PBEsol run on AgAu (Pm-3m), (1,1) superlattice finished: volume = 16.9 Å³ per atom
mBEEF run on RuNi (P4/nmm) finished: volume = 11.9 Å³ per atom
PET-OMAD-S (machine-learned potential) run on Sc6HfZr (P-1), (2,2) superlattice finished: volume = 23.0 Å³ per atom
MACE-MPA-0 (machine-learned potential) run on LaTaO4 (P2/c) finished: volume = 14.1 Å³ per atom [observed: LaTaO4 (Cmc21): volume = 13.70 Å³/atom (diffraction)]
optPBE-vdW run on AgAuZnGeTe4 (I-4), (1,1) superlattice finished: volume = 31.7 Å³ per atom
PBEsol run on NbVC2 (Pmmn), 2 + 2 superlattice finished: volume = 9.9 Å³ per atom
r2SCAN run on Ti6GeSb (Amm2), (1,1) superlattice finished: volume = 16.8 Å³ per atom
r2SCAN run on ZrS (P63/mmc) finished: volume = 17.7 Å³ per atom [observed: ZrS (P4/nmm): volume = 19.88 Å³/atom (diffraction)]
r2SCAN run on KNbO3 (P4mm) finished: volume = 13.0 Å³ per atom [observed: volume = 12.98 Å³/atom (diffraction)]
rev-vdW-DF2 run on GeIBr (P-3m1), (2,2) superlattice finished: volume = 32.6 Å³ per atom
PBEsol run on Sc4SbAsS2 (R-3m), (1,1) superlattice finished: volume = 19.4 Å³ per atom
PBEsol run on BaSrCuO3 (Pmmn), (2,2) superlattice finished: volume = 15.3 Å³ per atom
r2SCAN run on BaSr2TeSe2 (Cc) finished: volume = 35.2 Å³ per atom
PBEsol run on Ca2Pd2Ga (Fdd2) finished: volume = 21.1 Å³ per atom
r2SCAN run on AgSbTe (Pnma) finished: volume = 33.3 Å³ per atom
PET-MAD-S 1.6 (machine-learned potential) run on Pt2Ge2TeSe (P21), 2 + 2 superlattice finished: volume = 19.8 Å³ per atom
PBEsol run on LaBrClI (Pm), 1 + 1 superlattice finished: volume = 30.7 Å³ per atom
r2SCAN run on LuTi2Ir2 (I4/mmm) finished: volume = 18.8 Å³ per atom
r2SCAN run on BaNi2Ga (R-3m) finished: volume = 20.8 Å³ per atom
HSE06 run on Ir2In3 (P-3m1) finished: volume = 19.3 Å³ per atom
EAM (force field) run on PdAu (Fd-3m), (2,2) superlattice finished: volume = 16.1 Å³ per atom
PET-OMat-S (machine-learned potential) run on CoNi3Se2S2 (Cmm2), (1,1) superlattice finished: volume = 17.9 Å³ per atom
LDA run on ZrTiSe2S2 (Cm), (1,1) superlattice finished: volume = 20.6 Å³ per atom
PBEsol run on MoPdCoNiGe2 (P4mm), (2,2) superlattice finished: volume = 13.4 Å³ per atom